DFT results

crystal & symmetry & system & theory & remark & result & experiment \\
\hline
cubic Hf3N4 & I-43d & - & strained cells' stresses (r²SCAN) & - & P-wave modulus M as provided to AMSET 372 GPa & - \\
Mn3Si & I4/mmm & - & r2SCAN meta-GGA & - & average volume per atom 12 Å^3/atom & Mn3Si (Fm-3m): volume 11.67 Å³/atom (diffraction) \\
Dy1 N1 O4 & Aem2 & - & r²SCANh & - & ε(0) 8 & - \\
Ag1 In1 Mg2 Se4 & Pmn21 & - & r²SCAN+rVV10 & - & net magnetization 0.0 μB/atom & - \\
Ag3 Al5 & Cm & - & r2SCAN meta-GGA & - & formation enthalpy 0.0 eV/atom & - \\
Al1 Nb1 O4 & P2/c & - & HSE06 hybrid DFT & - & theoretical Eg 4.9 eV & - \\
Cd2GeSiP4 & I-4 & - & HSE06 hybrid DFT & - & theoretical direct gap Eg^dir 2.09 eV; density 4.27 g/cm3; E_compound − E_competing phases 0 meV atom⁻¹ & - \\
Se1 Te1 Zn2 & R3m & - & DD-RSH-CAM with spin-orbit coupling & - & theoretical energy by which the lowest direct gap exceeds the band gap with the DD-RSH-CAM functional 0.00 eV & - \\
Au1 Ca3 & Pnma & - & Meep, on r²SCAN & - & 248 nm extinction ratio as a wire-grid polarizer 13.2 dB; WGP transmittance at 248 nm 47 % & - \\
KCu4Se3 & P4/mmm & - & isotropic Eliashberg theory in r²SCAN & - & superconducting critical temperature Tc (isotropic Migdal–Eliashberg, r2SCAN, with any spin–orbit coupling correction) 0.0 K & - \\
(21-30) As2 Ba3 N2 Sr3 surface & P63/mmc & - & r²SCAN+rVV10 & may be polar & surface energy 0.7 J/m² & - \\
PrLuO3 & Pnma & - & r2SCAN meta-GGA & - & lattice contribution to the thermal conductivity at 300 K, maximized over direction (Boltzmann equation, r2SCAN functional) 2.74 W m⁻¹ K⁻¹ & - \\
Mo1 S2 Se2 Ta1 & P-6m2 & - & optB86b-vdW & - & theoretical Eg 0.0 eV & - \\
O15 V8 & P-1 & - & r²SCAN+U & - & bulk modulus 207 GPa & - \\
O1 Sc4 Y1 & Cmcm & - & r2SCAN meta-GGA & - & formation enthalpy -0.9 eV/atom & - \\
stannite Ag2ZnSnS4 & - & - & HSE06 hybrid DFT & - & theoretical direct gap Eg^dir 1.36 eV; theoretical fundamental gap including spin–orbit effects 1.34 eV & - \\
Al1 Mn3 Sc2 & C2 & - & r2SCAN meta-GGA & - & rigidity modulus 59 GPa; E-modulus 138 GPa & - \\
Ag3 Ga1 In2 Se6 & C2 & - & r2SCAN meta-GGA & - & lattice contribution to the thermal conductivity at 300 K, maximized over direction (Boltzmann equation, r2SCAN functional) 0.70 W m⁻¹ K⁻¹ & - \\
G-phase Hf6Co16Ge7 & - & - & r2SCAN meta-GGA & - & largest atomic magnetic moment 1.26 μ_B; volume magnetization μ0M 0.00 T; magnitude of the spin polarization at the Fermi level 0.00 %; magnetic energy difference ΔE = E_other − EFM (lowest-energy other order) -37 meV per magnetic atom & - \\
(211) Ga2 N1 V3 surface & P4132 & - & r2SCAN meta-GGA & - & surface energy 2.0 J/m² & - \\
B2 Ca3 O6 & R-3c & - & r²SCANh & - & theoretical direct gap Eg^dir 6.57 eV; density 3.14 g/cm3; E_compound − E_competing phases -54 meV atom⁻¹ & density 3.1 g/cm³ \\
NaAg2In5 & Immm & (100) surface & r2SCAN meta-GGA & - & vacuum work function 4.0 eV & - \\
LaCrOS2 & Pnma & - & r2SCAN meta-GGA & - & largest atomic magnetic moment 2.42 μ_B; volume magnetization μ0M 0.40 T; magnetic energy difference ΔE = E_other − EFM (lowest-energy other order) 1 meV per magnetic atom & - \\
(130) As1 Ba2 Cd1 P1 surface & Cmc21 & - & r2SCAN meta-GGA & - & surface energy 0.6 J/m² & - \\
Ga1 Lu1 O3 & P63cm & - & r²SCAN, averaged at 300 K, over all directions & - & average hole effective mass 5.78 m_0 & - \\
orthorhombic HoFeO3 & - & - & HSE06 hybrid DFT & 4f levels left out & theoretical direct gap Eg^dir 3.63 eV; theoretical fundamental gap including spin–orbit effects 3.62 eV & optical gap 2.07 eV (taking the gap as direct, at room temperature, from a Tauc plot of absorbance, on a polycrystal) \\
Sn1 V3 & Pm-3n & - & r2SCAN meta-GGA & - & density 7.10 g/cm3; E_compound − E_competing phases -17 meV atom⁻¹; cohesive energy of the solid 4.47 eV/atom; N(EF) 0.18 per eV per atom & - \\
(20-1) C2 N3 Zr8 surface & C2/m & - & r2SCAN meta-GGA & - & vacuum work function 3.4 eV & - \\
(101) As16 S17 surface & P1 & - & r²SCAN+rVV10 & - & surface energy 0.1 J/m² & - \\
Ca2TaMoO6 & P21/m & - & r²SCAN+U & - & r2SCAN+U BTE phonon MFP at 50% thermal conductivity accumulation at 300 K 29.8 nm; relative weight of four-phonon processes in the scattering of heat-conducting phonons at 300 K (r2SCAN+U Boltzmann transport) 8.5 % & - \\
(100) Se5 Te1 surface & C2 & - & r²SCAN+rVV10 & - & surface energy 0.2 J/m² & - \\
SrAl2As2O7 & R32 & - & HSE06 hybrid DFT & - & theoretical direct gap Eg^dir 5.73 eV; theoretical fundamental gap including spin–orbit effects 5.64 eV; density 3.61 g/cm3; E_compound − E_competing phases -9 meV atom⁻¹ & - \\